crystal	symmetry	system	theory	calculated band gap [eV]	experiment
tetragonal ZnCd2MgSe4	No. 82	(001)-plane biaxial strain: -1.2%	WC	1.13	-
LiNbO3	R3m	-	PBE0@PBE	5.37	LiNbO3 (R3c): optical gap 3.83 eV (optical absorption)